DFT results

cubic perovskite lead metastannate by optB88-vdW => bulk modulus B0 134 GPa
cubic AlCo in Pm-3m, on the lattice of TiCo by PBEsol => bulk modulus B0 114 GPa; vs experimental value: unstrained AlCo (Pm-3m): bulk modulus = 162 GPa
hexagonal FeCo2Ni in P-6m2 by PET-OMat-S (machine-learned potential) => bulk modulus B0 150 GPa
TiWAl4 in Amm2 by PET-OMAD-S (machine-learned potential) => bulk modulus B0 123 GPa
AuGaO2 in P63/mmc, on the lattice of AgGaO2 by PET-OMAD-S (machine-learned potential) => bulk modulus B0 167 GPa
cadmoselite (cadmium(II) selenide) by PBE+D3(BJ) => bulk modulus B0 51 GPa; vs experimental value: bulk modulus = 55 GPa
AuCu3-type YSn3 in Pm-3m by optB88-vdW => bulk modulus B0 58 GPa
tetragonal Fe5Pd4Pt in P4/mmm by EAM (force field) => bulk modulus B0 181 GPa
InBP2 in P3m1 by PET-MAD-S 1.6 (machine-learned potential) => bulk modulus B0 89 GPa
cubic NbFeP in F-43m by r2SCAN => bulk modulus B0 224 GPa
CsCl-type rhodium aluminide by r2SCAN => bulk modulus B0 216 GPa
rhombohedral HfVO4 in R-3m by MACE-MPA-0 (machine-learned potential) => bulk modulus B0 260 GPa
trigonal titanium(IV) oxide in P3121 by PBE => bulk modulus B0 69 GPa; vs experimental value: TiO2 (rutile, P42/mnm): bulk modulus = 206 GPa
rhombohedral yttrium monoaluminate in R32 by PBE => bulk modulus B0 171 GPa; vs experimental value: YAlO3 (Pnma): bulk modulus = 204 GPa (room-temperature measured value quoted from Poirier)
tetragonal NaLiAl2Se4 in P4/mmm by PET-OMAD-S (machine-learned potential) => bulk modulus B0 61 GPa
orthorhombic Zr2NbO6 in Immm by SevenNet-l3i5 (machine-learned potential) => bulk modulus B0 265 GPa
tetragonal In3As2Sb in I-4m2 by PBE+D4 => bulk modulus B0 49 GPa
tetragonal SnNiPF in P4/mmm by PBEsol => bulk modulus B0 83 GPa
rhombohedral HfZrTi2N4 in R3m by PET-OMAD-S (machine-learned potential) => bulk modulus B0 253 GPa
cubic niobium monophosphide in Fm-3m by PBE => bulk modulus B0 172 GPa; vs experimental value: NbP (I41md): bulk modulus = 207 GPa (synchrotron XRD in a diamond anvil cell)
cubic PdIn in Pm-3m by PBEsol => bulk modulus B0 138 GPa
hexagonal tungsten triselenide in P6/mmm by PBE => bulk modulus B0 57 GPa
In5Sb3As2 in I-4m2 by PBEsol => bulk modulus B0 47 GPa
hexagonal Bi2ScAlO6 in P-6m2 by MACE-MPA-0 (machine-learned potential) => bulk modulus B0 132 GPa